beta-ditantalum nitride (under uniaxial strain of +1.2% in the [11̄00] direction) was studied in r²SCAN+SOC, where its volume equals 13.3 A^3/atom.

monoclinic Na₄GaCl₅ (C2/m) was studied in r²SCAN, where its volume equals 23.0 A^3/atom.

Within r²SCAN, rhombohedral Sr₂CuO₂I (R3̄m) is found to have a volume of 24.1 A^3/atom.

Within GGA-PBEsol, monoclinic Au₅Ni₄ (C2/m) is found to have a volume of 14.1 A^3/atom.

Within MACE-MPA-0 (machine-learned potential), rhombohedral GdLiS₂ (R3̄m) is found to have a volume of 20.9 A^3/atom.

hexagonal barium nickelate (P6₃mc) was studied in PET-OMAD-S (machine-learned potential) (remark: doubtful), where its volume equals 13.0 A^3/atom. When BaNiO3 (P63mc) is measured, the volume is 13.20 Å³/atom (diffraction).

hexagonal Lu₃CuGeS₇ (P6₃) was studied in GGA-PBEsol, where its volume equals 18.9 A^3/atom.

BiSbTe3 (R3m) was studied in MS-PBEl (remark: doubtful: it relaxed to a cell whose proportions differ from the given one's by over 8%), where its volume equals 31.6 A^3/atom.

Within rMS-RPBEl, tetragonal Pd₂CuIn (P4/mmm) is found to have a volume of 15.2 A^3/atom.

cubic Rh₂MnGa (Fm3̄m) was studied in PET-OMat-S (machine-learned potential), where its volume equals 13.8 A^3/atom.

β-Ga2Se3 (Cc) (+1% uniaxial strain along [010]) was studied in GGA-PBEsol, where its volume equals 24.6 A^3/atom. Experimentally, unstrained Ga2Se3 (Cc) has a volume of 24.56 Å³/atom (diffraction).

rhombohedral Cr₃Mo₃Si₂ (R3̄) (at 5 GPa) was studied in GGA-PBEsol, where its volume equals 12.6 A^3/atom.

Within MACE-MPA-0 (machine-learned potential), CsPbInBr5Cl (P1) is found to have a volume of 44.0 A^3/atom.

Within optPBE-vdW, trigonal Li₃AgLu₄Se₈ (P3̄m1) is found to have a volume of 23.1 A^3/atom.

C18H10Cl2 (P-1) (at 2 GPa) was studied in CHGNet 0.3.0+D3(BJ) (machine-learned potential) (remark: doubtful: it relaxed to a cell whose proportions differ from the given one's by over 8%), where its volume equals 9.0 A^3/atom. Measurements on C18H10Cl2 (P-1) at ambient pressure find a volume of 10.80 Å³/atom (293 K, diffraction).

Within GGA-PBEsol, monoclinic Ag₂SnSbSe₄ (P2/m) (biaxially strained by -3.6% in the (001) plane) is found to have a volume of 21.8 A^3/atom.